CrInBr3 in P21/c was studied in GGA-PBE, where its net spin moment equals 0.80 Bohr magnetons per atom.
Within r²SCAN, daubréelite (Cr2FeS4) is found to have a net spin moment of 0.29 Bohr magnetons per atom. Experiment gives Cr2FeS4 (Fd-3m) a net moment of 0.269 μB/atom (at 4.2 K, by magnetometry, on a single crystal).